| compound | symmetry | system | lab value | method | remark | result |
|---|---|---|---|---|---|---|
| rutile GeO2 | P42/mnm | +2.25% biaxial strain in the (110) plane | unstrained GeO2 (P42/mnm): volume 9.26 Å³/atom (diffraction) | PBE | - | volume 10.1 Å³ per atom |
| 2H-elemental silver | - | (0001) in-plane biaxial strain of -3.6% | unstrained Ag (P63/mmc): volume 17.81 Å³/atom (diffraction) | PBE | - | volume 17.1 Å³ per atom |
| CoNi$_{3}$Ge$_{2}$Si$_{2}$ | Pm | +1% axial strain in the [001] direction | - | r²SCAN | - | volume 12.5 Å³ per atom |
| CoPtFe | I4mm | - | - | PET-OMat-S (machine-learned potential) | without LO-TO splitting | highest zone-center phonon 244 cm⁻¹ |
| ScInAlN$_{3}$ | P3m1 | +1% biaxial strain parallel to (0001), zero out-of-plane strain | - | PBEsol | - | energy relative to the unstrained cell 3.316 meV/atom; mean in-plane stress, positive in tension 5.148 GPa |
| LiGaSSe | - | 2D sheet | - | r2SCAN+D3(BJ) | doubtful: the cell's symmetry or starting geometry may have kept it from a lower structure | work function 6.68 eV |
| TaTiRe$_{2}$ | P2/m | (001) in-plane biaxial strain of -1% | - | PBE | - | longest distance from Ti to its first shell of neighbours 2.801 Å; strain normal to the (001) plane 1.073 % |
| CsLiPb$_{2}$Cl$_{6}$ | P4/mmm | - | - | PET-MAD-S 1.6 (machine-learned potential) | without LO-TO splitting | highest zone-center phonon 264 cm⁻¹ |
| NiAg2 | I4/mmm | - | - | EAM (force field) | - | volume 15.5 Å³ per atom |
| Cs2AgGaF6 | Fm-3m, cubic | - | - | PET-OMAD-S (machine-learned potential) | - | bulk modulus 49 GPa |
| orthorhombic nickel monogermanide | - | [001], [100] shear strain component = +4.5% | - | PBEsol | - | theoretical band gap 0.00 eV |
| InAlSeTe | P3m1 | +1.6% biaxial strain parallel to (0001), zero out-of-plane strain | - | GLLB-SC | - | hole mass (harmonic mean over directions) 1.059 m_e |
| Rh2Cu | I4/mcm | +1.5% biaxial strain in the (100) plane | - | PBE | - | lattice constant c 4.651 Å; density 10.71 g/cm³; mean distance to the nearest neighbour 2.462 Å; shortest distance from Cu to its first shell of neighbours 2.325 Å; longest distance from Cu to its first shell of neighbours 2.568 Å; strain normal to the (100) plane -2.683 % |
| chalcopyrite AGS | I-42d | (001) in-plane biaxial strain of -1% | - | PET-OMAD-S+D3(BJ) (machine-learned potential) | - | energy relative to the unstrained cell 0.879 meV/atom; mean in-plane stress, positive in tension -0.690 GPa |
| HfTa2TiSi4 | Pmm2 | - | - | r²SCAN | - | density of states within about 0.2 eV of the Fermi level 0.441 states/eV per atom |
| cadmium zirconate | R3c | - | - | PBEsol | - | electron effective mass 0.41 electron masses |
| Zr$_{5}$HfCN$_{5}$ | P3m1 | +3% axial strain in the [1-100] direction | - | LDA | - | density of states within about 0.4 eV of the Fermi level 0.298 states/eV per atom |
| TaNbAs$_{2}$ | R-3m | - | - | LDA | - | density of states within about 0.2 eV of the Fermi level 0.881 states/eV per atom; mean Fermi velocity 4.827 10⁵ m/s |
| SrPbAsI | Pmm2 | - | - | LDA | doubtful: it includes the strain energy of another functional's geometry | formation energy -0.69 eV per atom |
| TeMoO$_{6}$ | Cmcm | - | - | PET-MAD-S 1.6 (machine-learned potential) | - | bulk modulus 208 GPa |
| Pt$_{2}$AgZn | Pmmm | - | - | r²SCAN | - | lowest optical phonon at the zone centre (negative if imaginary) 74.30 cm⁻¹ |
| Cu$_{2}$PBr | P-6m2 | - | - | optB88-vdW | - | theoretical band gap 0.00 eV |
| ZrTiO4 | I-4m2 | +3% uniaxial strain along [001], other dimensions held | - | PBE | doubtful | electron effective mass 0.86 electron masses |
| CrSO$_{4}$F | C2/c | - | - | PBE+U | - | formation energy -2.21 eV per atom |
| SbBN2 | Pmmn | on the lattice of AlBN2 | - | LDA | - | theoretical band gap 0.00 eV |
| Ge$_{3}$Sn | P-4m2 | - | - | PBEsol | doubtful: the k-mesh, or the interpolation on it, may be too coarse | bulk modulus 58 GPa |
| barium acetylide | C2/c | - | BaC2 (tetragonal, I4/mmm): density 3.895 g/cm³ (X-ray) | PBE | - | density 3.777 g/cm³; mean distance to the nearest neighbour 1.833 Å; lattice constant a 7.652 Å; lattice constant b 4.739 Å; lattice constant c 8.354 Å; β of the conventional cell 110.5 ° |
| CoAuSi$_{2}$ | Pmn2$_{1}$ | -1.2% axial strain in the [100] direction | - | PBE | - | volume 14.3 Å³ per atom |
| cadmium(II) selenide | Fm-3m | - | CdSe (P63mc): volume 28.05 Å³/atom (diffraction) | optB88-vdW | - | volume 24.0 Å³ per atom |
| WMoSeS$_{2}$Te | - | 2D sheet | - | HSE06@PBE | doubtful | ionization energy 6.16 eV |
| Mo2N | R-3m | - | - | PBE | - | density of states within about 0.2 eV of the Fermi level 0.586 states/eV per atom; mean Fermi velocity 3.975 10⁵ m/s |
| Zn$_{2}$SSe | P-4m2 | - | - | PET-OMat-S (machine-learned potential) | - | volume 21.9 Å³ per atom |